Simulation summary

| Compound | Space group | System | Method | Result | measured |
|---|---|---|---|---|---|
| lead metastannate | Amm2, #38 | - | GW (G₀W₀@PBE) | theoretical minimum direct band gap 3.016 eV | PbSnO3 (Fd-3m): band gap 2.8 eV (powder, UV-vis diffuse reflectance) |
| ordered Ge₀.₅Si₂.₅N₄ | Pm, #6 | -1.6% equibiaxial strain in (010) | LDA | theoretical minimum direct band gap 4.102 eV | - |
| ordered Zr₀.₅Ti₀.₅O₂ | Pmc2₁, #26 | - | PBEsol | theoretical minimum direct band gap 3.120 eV | Zr0.5Ti0.5O2 (alloy, Pbcn): band gap 3.65 eV (diffuse reflectance at room temperature) |
| Ga7AlP2As6 | R3 | - | PET-OMat-S+D3(BJ) (machine-learned potential) | heat of formation -0.2 eV/atom | - |
| WMo₂Si₆ (tungsten molybdenum silicide) | C222, #21 | -1% uniaxial deformation along [100] | PET-MAD-S 1.6 (machine-learned potential) | mean atomic volume 13 Å³ per atom | - |
| InGa₃Al₂N₆ (indium gallium aluminum nitride) | P4̄m2, #115 | - | revPBE+D3 | electron effective mass m* 0.19 mₑ | - |
| KLiTa₂O₆ (potassium lithium tantalum oxide) | R3, #146 | - | PBEsol | mean atomic volume 15 Å³ per atom | - |
| ordered Mg₀.₅Zn₀.₅Se | Cm, #8 | - | HSE06@PBE | theoretical minimum direct band gap 2.962 eV | - |
| InB₃P₂Sb₂ | R3m, #160 | - | SevenNet-0 (machine-learned potential) | mean atomic volume 18 Å³ per atom | - |
| boron phosphide | - | 2D form | HSEsol | conduction band minimum below the vacuum level 4.1 eV | - |
| intermetallic CuAl₃ | P3̄m1, #164 | - | PET-OMAD-S (machine-learned potential) | mean atomic volume 15 Å³ per atom | - |
| intermetallic Fe₃Pt₅ | Pm, #6 | - | AM05 | N(E) within ~0.2 eV of EF 0.925 states/eV per atom; spin polarization around the Fermi energy -26.29 %; largest atomic spin magnetic moment 2.926 Bohr magnetons | - |
| LaGdO₂S | P3m1, #156 | +3% uniaxial deformation along [112̄0] | PBE | net spin moment 1.4 Bohr magnetons per atom | - |
| RuIr | C2/m | - | PET-OMat-S (machine-learned potential) | mean atomic volume 14 Å³ per atom | - |
| intermetallic TiTaAl₆ | Cmmm, #65 | -1.5% equibiaxial strain in (010) | EAM (force field) | mean atomic volume 17 Å³ per atom | - |
| Pt2AuSn | Fm-3m | on the lattice of Ni2AuSn | r2SCAN | theoretical energy gap 0.0 eV | - |